RPBE run on La5Sb3 (space group P63/mcm, hexagonal), compare: mixture finished: V_0 (RPBE) = 33.97 Å^3/atom, energy of formation E_f at the RPBE level = -0.999 eV per atom, largest magnetic moment on any atom in GGA-RPBE = 0.00 μ_B [expt.: formation enthalpy = -853.7 kJ/mol (300 K, direct-reaction isoperibol calorimetry)]
RPBE run on Ni4ScGe2 (space group P42/mnm, tetragonal), compare: elements finished: V_0 (RPBE) = 13.97 Å^3/atom, energy of formation E_f at the RPBE level = -0.475 eV per atom
RPBE run on Rh2CaO4 (space group Pnma, orthorhombic), compare: elements finished: V_0 (RPBE) = 11.44 Å^3/atom, energy of formation E_f at the RPBE level = -1.229 eV per atom [expt.: volume = 10.48 Å³/atom (diffraction)]
RPBE run on In9Ag17 (space group Cm, monoclinic), compare: mixture finished: V_0 (RPBE) = 20.73 Å^3/atom, energy of formation E_f at the RPBE level = -0.029 eV per atom
RPBE run on Pd2CaAs2 (space group I4/mmm, tetragonal), compare: mixture finished: V_0 (RPBE) = 20.02 Å^3/atom, energy of formation E_f at the RPBE level = -0.683 eV per atom
RPBE run on RhNi3Y2 (space group R-3m, rhombohedral), compare: elements finished: V_0 (RPBE) = 16.56 Å^3/atom, energy of formation E_f at the RPBE level = -0.507 eV per atom
RPBE run on L12 Co3Ti, compare: mixture finished: V_0 (RPBE) = 12.04 Å^3/atom, energy of formation E_f at the RPBE level = -0.237 eV per atom, largest magnetic moment on any atom in GGA-RPBE = 1.16 μ_B [expt.: volume = 11.38 Å³/atom (diffraction)]
RPBE run on AlMn5 (space group Cmmm, orthorhombic), compare: mixture finished: V_0 (RPBE) = 12.68 Å^3/atom, energy of formation E_f at the RPBE level = -0.077 eV per atom, largest magnetic moment on any atom in GGA-RPBE = 2.55 μ_B
RPBE run on BiCuBa (space group P63/mmc, hexagonal), compare: mixture finished: V_0 (RPBE) = 32.89 Å^3/atom, energy of formation E_f at the RPBE level = -0.564 eV per atom [expt.: volume = 30.43 Å³/atom (diffraction)]
RPBE run on eta-carbide Cr3Nb3C, compare: mixture finished: V_0 (RPBE) = 13.93 Å^3/atom, energy of formation E_f at the RPBE level = -0.195 eV per atom
RPBE run on V2TaC (space group Cmcm, orthorhombic), compare: mixture finished: V_0 (RPBE) = 12.14 Å^3/atom, energy of formation E_f at the RPBE level = -0.337 eV per atom
RPBE run on Mn4BaRbAs4 (space group P4/mmm, tetragonal), compare: elements finished: V_0 (RPBE) = 24.67 Å^3/atom, energy of formation E_f at the RPBE level = -0.527 eV per atom, largest magnetic moment on any atom in GGA-RPBE = 3.48 μ_B
RPBE run on FeCo4 (space group I4/m), compare: elements finished: V_0 (RPBE) = 11.59 Å^3/atom, energy of formation E_f at the RPBE level = 0.006 eV per atom, largest magnetic moment on any atom in GGA-RPBE = 2.78 μ_B
RPBE run on Zr3Cd3O (space group Fd-3m), compare: mixture finished: V_0 (RPBE) = 19.28 Å^3/atom, energy of formation E_f at the RPBE level = -0.711 eV per atom